Computed values

MnFeCo₃Ni₃ in R-3m by DFT-PBE → magnetic moment 1.4 μB per atom
BaCoSO in Cmcm, -1% biaxial strain in the (100) plane by WC → magnetic moment 0.7 μB per atom
MoCo₂Al in P4/mmm by DFT (LDA) (remark: doubtful) → magnetic moment 0.0 μB per atom
C14 ScFe₂, (10-10)-plane biaxial strain: -3%, cell clamped out of plane by DFT-PBEsol → magnetic moment 0.7 μB per atom; vs lab value: ScFe2 (P63/mmc): net moment = 0.773 μB/atom (at 4 K, from magnetisation isotherms, on a powder)
antiperovskite Co₃SnC in Pm-3m, (001)-plane biaxial strain: +2.4%, cell clamped out of plane by WC → magnetic moment 0.4 μB per atom
CoFe in R-3m by revPBE → magnetic moment 2.0 μB per atom; vs lab value: CoFe (CuZn type, Pm-3m): saturation moment per atom = 2.35 μB (0 K, ordered state)
ZrVS2Se2 in Pm by DFT (LDA) → magnetic moment 0.1 μB per atom
V₄Co₄N in Imm2, uniaxially strained by -3% along [010] by DFT-PBEsol → magnetic moment 0.1 μB per atom
Ni₃Cu₃InSn in Pmm2, lattice fixed to that of Ni₃Au₃InSn by DFT-PBEsol → magnetic moment 0.1 μB per atom
CrI3, sheet, +1.5% biaxial strain in its plane by DFT-PBE → magnetic moment 0.8 μB per atom
CrTaO₄ in I4₁md, ferromagnetic order by DFT-PBEsol → magnetic moment 0.5 μB per atom
xifengite (Fe₅Si₃), (0001)-plane biaxial strain: -3.6% by DFT-r2SCAN → magnetic moment 1.0 μB per atom; vs lab value: unstrained Fe5Si3 (D8_8 (Mn5Si3 type), P63/mcm): saturation moment per atom = 0.606 μB (0 K)
Na₂LiNi₃O₆ in P-1 by RPBE → magnetic moment 0.2 μB per atom
NiWO₄ in P2/c, (100)-plane biaxial strain: -3%, cell clamped out of plane by DFT-PBE → magnetic moment 0.3 μB per atom
Ni₃Sb in R-3m, lattice fixed to that of Ni₃Ru by DFT-PBE → magnetic moment 0.2 μB per atom
Ru₇Co in Pmmm by DFT-PBEsol → magnetic moment 0.2 μB per atom